* In2GaP3 (space group I-4m2), (100) surface, 4.0 Å film: r2SCAN+D3(BJ) (remark: doubtful: it includes the strain energy of another functional's geometry) surface energy 0.74 J/m²
* Ti2PdZn (space group P4/mmm), -1% biaxial strain in the (001) plane: GGA-PBEsol density of states within about 0.4 eV of the Fermi level 1.077 states/eV per atom
* LaIn3 (space group R-3m): BLYP density of states within about 0.4 eV of the Fermi level 0.518 states/eV per atom
* (0001)-oriented hcp Fe surface (space group P63/mmc), 9.5-Å-thick slab: GGA-PBE (remark: doubtful) work function 5.13 eV [measured: Fe (α): work function 4.5 eV (polycrystal, from Richardson plot, thermionic emission)]
* (11-20)-oriented ordered CdS0.5Se0.5 surface (space group R3m), 6.3-Å-thick slab: HSE06@PBE calculated band gap 2.45 eV
* (010)-oriented Co4HfZrSi4 surface (space group C2/m), 7.5-Å-thick slab: GGA-PBE surface energy 2.57 J/m²
* (110)-oriented chalcopyrite AgGaS2 surface (space group I-42d), 6.0-Å-thick slab: DFT-LDA ionization potential 6.22 eV
* (0001)-oriented InGaO3 surface (space group R-3), 14.3-Å-thick slab: PBE+D3(BJ) electron affinity 4.65 eV
* Cd2Zn3S3Te2 (space group R3m), (11-20) surface, 6.1 Å film: GGA-PBEsol electron affinity 3.76 eV
* ZnCl2 (space group R-3m), 2D slab, 2-layer: GLLB-SC calculated smallest direct gap 7.052 eV
* Li2MnFeV2O8 (space group C2/m), neutral O vacancy (Vac_{O}) (next to 1 Fe, 1 Li and 1 V), simulation box of 42 atoms: GGA-PBEsol net spin moment of the cell 27 μB, largest spin moment on one atom 3.792 μB
* PbBr2 (space group R-3m), 2D slab, 3-layer: GGA-PBE electron affinity 4.47 eV
* Sc2InGaO6 (space group P-3m1), neutral O vacancy (V_{O}) (next to 3 Ga and 1 Sc), 30-atom host supercell, chemical potentials taken from the elemental phases: MACE-MPA-0 (machine-learned potential) defect formation energy 3.89 eV
* 2H-SnS2 (space group P-3m1), 2D slab, 2-layer: r2SCAN+D3(BJ) calculated band gap 1.85 eV [measured: SnS2 (P-3m1): band gap 2.27 eV (monolayer)]
* InVO4-III: GGA-PBE lattice constant a 5.799 Å, lattice constant b 8.703 Å, lattice constant c 6.747 Å, density 4.482 g/cm³, mean distance to the nearest neighbour 1.795 Å, mean distance from V to its 4 nearest neighbours 1.733 Å [measured: a = 5.758, b = 8.53, c = 6.587 Å (powder X-ray diffraction, on the paper's own axes); InVO4 (phase not stated): density 4.61 g/cm³ (crystalline phase)]
* ilmenite NaBiO3, Li substituting for Na (Li_{Na}), on 1 of 6 sublattice sites: optB88-vdW substitution energy -0.04 eV